First-principles data

With r2SCAN-L, we obtain for KNaPdS2 in Cmc21 an average electron effective mass of 0.79 m₀.

Calculations on a S_As center (site 4 of 4) in GaAl4PAs4 in No. 1 (1 in 12) with hybrid DFT (HSE06) (remark: doubtful) yield a substitution energy E_sub of 0.54 eV.

With mBEEF, we obtain for the (110) surface of Hf3MnIr2 in P4/mmm (9.2 Å film) a magnetization M of 0.28 μ_B/atom.

With hybrid DFT (HSE06), we obtain for an In_V center in scheelite-type YVO4 in No. 88 (1 in 4) (remark: doubtful: it includes the strain energy of another functional's geometry) a substitution energy E_sub of 8.22 eV.

With DFT (PBEsol), we obtain for the Ti4TaRu5(110) surface in No. 123 (6.5 Å film) (remark: doubtful) a N(E) within ~0.2 eV of EF of 0.775 states/eV per atom.

With DFT (PBEsol), we obtain for Nb substituting for V in Ti7V3Si6 in P-62m (1 in 6) (remark: doubtful) a total magnetization of the cell of 1.612 Bohr magnetons.

Calculations on the (110) surface of pyrite PdN2 in Pa-3 (5.1 Å film) with DFT (r2SCAN) (remark: doubtful) yield a WF of 4.84 eV.

With r2SCAN+rVV10+SOC, we obtain for a Va_Y^0 center in YAu2GaAl in No. 129 (30-atom cell) a N(E) within ~0.4 eV of EF of 0.413 states/eV per atom.

Calculations on a slab model of the (001) surface of La3RhSe2 (about 9 Å thick (on the ordered crystal's own axes), with S for the outermost Se) with BLYP yield a N(E) within ~0.2 eV of EF of 1.182 states/eV per atom.

Calculations on Ni substituting for Co (14-fold site) in Co5Al6 in C2/m (1 in 15) with DFT (r2SCAN) yield a unit-cell edge length a of 6.858 Å, a cell parameter along the b axis of 11.98 Å, a length of lattice vector c of 4.006 Å, an average bond length at the dopant site (14 nearest neighbors) of 2.612 Å and an atomic volume change ΔΩ/Ω0 of 0.139 %.

Calculations on Bi substituting for S (site 2 of 3) in Sr2SiS4 in P21/m (1 in 16) with LAK yield a total magnetization of the cell of 1 Bohr magnetons and a max. atomic spin moment ms of 0.360 Bohr magnetons.

Calculations on TiSi2O6 in No. 9 with DFT (PBEsol) yield a formation energy from the elements of -2.92 eV/atom.

With r2SCAN+rVV10, we obtain for Sn4Ge4SeSTe6 in Cm an average electron effective mass of 0.18 m₀.

With DFT (PBEsol), we obtain for the Sn2Ge3C(100) surface in No. 44 (3.9 Å film) a surface energy σ of 0.57 J/m2.

Calculations on a (11-20) film of V2IrC (about 7 Å thick (on the ordered crystal's own axes)) with vdW-DF3-opt2 yield a N(E) within ~0.2 eV of EF of 0.910 states/eV per atom.

With hybrid DFT (HSE06), we obtain for a Li_Mn^0 center in LiMnO2 in No. 70 (32-atom cell) a calculated maximum gap around the Fermi energy of 0.917 eV, a calculated HOMO-LUMO energy gap ΔEHL of 0.000 eV, a total magnetization of the cell of 4 Bohr magnetons and a max. atomic spin moment ms of 3.721 Bohr magnetons.

With revTPSS, we obtain for SrSiO3 in No. 166 (remark: doubtful: it includes the strain energy of another functional's geometry) a formation energy from the elements of -2.91 eV/atom. In experiments on SrSiO3 (C2/c), the formation enthalpy is -1601 kJ/mol (298 K).

With DFT (r2SCAN), we obtain for MgAu5Ag2 in No. 12 a unit-cell edge length a of 5.790 Å, a cell parameter along the b axis of 5.794 Å and a length of lattice vector c of 8.744 Å.

Calculations on Ba3LaRuZnO8 in No. 38 with DFT (r2SCAN) yield a max. atomic spin moment ms of 1.994 Bohr magnetons.

With DFT (LDA), we obtain for N substituting for S in Zr2PS2 in R-3m (1 in 14) a N(E) within ~0.4 eV of EF of 0.266 states/eV per atom.

With hybrid DFT (HSE06), we obtain for Zr3Ag3S8 in No. 166 a N(E) within ~0.4 eV of EF of 0.252 states/eV per atom.

Calculations on a Va_Co^0 center (6-fold site) in Zr4Co7Ge6 in No. 229 (34-atom cell) with DFT (PBEsol) yield a N(E) within ~0.4 eV of EF of 0.575 states/eV per atom.

Calculations on a Va_Pt^0 center (site 2 of 5) in VCoPt14 in No. 123 (32-atom cell, from the pure elements) with DFT (PBEsol) yield a formation enthalpy of 1.03 eV.

With MACE-MPA-0 (machine-learned potential), we obtain for Cs3AuO in No. 194 a cell volume per atom of 39.3 Å³/atom. In the lab, it shows a volume of 37.49 Å³/atom (diffraction).